crystal & space group & case & method & remark & result & lab value \\
\hline
monoclinic Ni2Au & C2/m, #12 & (100) surface plane, 19.6 Å film & PBEsol & doubtful: it includes the strain energy of another functional's geometry & surface formation energy 1.23 J/m² & - \\
tetragonal LaBi2Pb & P4/mmm, #123 & - & r2SCAN & - & theoretical density 10.12 g/cm3; ⟨dNN⟩ 3.478 Å; unit cell dimension a 5.224 Å; unit-cell edge length c 4.592 Å; average distance from Pb to its 12 nearest neighbors 3.550 Å; average distance from Bi to its 12 nearest neighbors 3.550 Å & - \\
rhombohedral CdSnTe3 & R3m, #160 & - & r2SCAN & - & calculated bandgap energy 0.00 eV & - \\
tetragonal HfZrO4 & P-4m2, #115 & neutral O monovacancy (next to 2 Zr), under -1% of biaxial strain in the (001) plane, 24-atom cell & PBEsol & - & calculated largest Eg near the Fermi energy 2.767 eV; calculated occupied-unoccupied gap 1.055 eV & - \\
chalcopyrite CuInS2 & - & (110) surface plane, 3.9 Å film & PBE+D4 & - & electron affinity (EA) 4.00 eV & CuInS2 (chalcopyrite, I-42d): electron affinity = 4.04 eV \\
orthorhombic TiCu & Pnma, #62 & (100) surface plane, 7.8 Å film & PBE & - & surface formation energy 1.77 J/m² & - \\
IrPtSi2 & P21/m & neutral Si-on-Ir antisite, 32-atom cell & PBE & - & density of states N(E) averaged over approximately EF ± 0.4 eV 0.188 states/eV per atom & - \\
rock-salt ZrN & - & O substitutional on N, 1 in 16 & LDA & doubtful: it includes the strain energy of another functional's geometry & energy of substitution -1.29 eV & - \\
YScInN3 & P3m1 & neutral H interstitial, 24-atom cell, from the pure elements & SevenNet-0 (machine-learned potential) & - & defect formation enthalpy ΔHf 0.97 eV & - \\
tetragonal SnTe2 & I41/amd, #141 & neutral Te monovacancy, 24-atom cell, Sn-rich & MACE-MPA-0 (machine-learned potential) & - & defect formation enthalpy ΔHf 0.03 eV & - \\
Li2CuTeS3I & Cm & - & SevenNet-0 (machine-learned potential) & - & cell volume per atom 24.3 Å^3/atom & - \\
perovskite KMgF3 & Pm-3m, #221 & neutral Mg monovacancy, 40-atom cell & PBEsol & - & net spin magnetic moment per cell 2 μ_B; maximum site-projected spin moment 0.199 μ_B & - \\
Sn3Se2S2O2 & - & 2D form & PBEsol & - & electron affinity (EA) 4.69 eV & - \\
orthorhombic In2AlP2As & Imm2, #44 & (100) surface plane, 8.3 Å film & HSE06 & - & calculated minimum direct band gap 2.217 eV & - \\
TiMo3N4 & P-6m2 & neutral Ti vacancy, 32-atom cell & PBEsol & - & average outward movement of the atoms coordinating the defect site 0.076 Å; largest displacement of a host atom 0.166 Å & - \\
YScAlN3 & P3m1 & (11-20) surface, 6.4 Å film & PET-MAD-S 1.6 (machine-learned potential) & - & surface formation energy 2.00 J/m² & - \\
hexagonal Gd2O3 & P-3m1 & (0001) surface, 5.8 Å film & PBEsol & - & maximum site-projected spin moment 6.776 μ_B & - \\
hexagonal KMgAs & P63mc, #186 & - & PBEsol & - & calculated bandgap energy 0.33 eV & - \\
HP3-SiS2 & - & (110) surface plane, 9.7 Å film & r2SCAN & - & surface formation energy 0.67 J/m² & - \\
trigonal MgCdZnTe3 & P3m1, #156 & Sb substitutional on Te (next to 4 Cd), 1 in 18 & optB88-vdW & doubtful: the moment doesn't fit the electron count, so bands are partly filled on this k-mesh & net spin magnetic moment per cell 0.555 μ_B; maximum site-projected spin moment 0.192 μ_B & - \\
tetradymite-type Sb2SeTe2 & R-3m & sheet, 2 layers & HSEsol & - & calculated minimum direct band gap 0.633 eV & bulk Sb2SeTe2 (R-3m): band gap = 0.34 eV (296 K, optical transmission) \\
hexagonal NiFe & P-6m2, #187 & (11-20) surface plane, 8.6 Å film & PBEsol & doubtful & density of states N(E) averaged over approximately EF ± 0.2 eV 0.949 states/eV per atom; spin polarization around the Fermi energy -69.62 % & - \\
orthorhombic B2Al2P3As & Amm2, #38 & - & PBEsol & - & cell volume per atom 16.3 Å^3/atom & - \\
tetragonal CsPbICl2 & P4/mmm, #123 & - & PBE & - & calculated bandgap energy 1.66 eV & - \\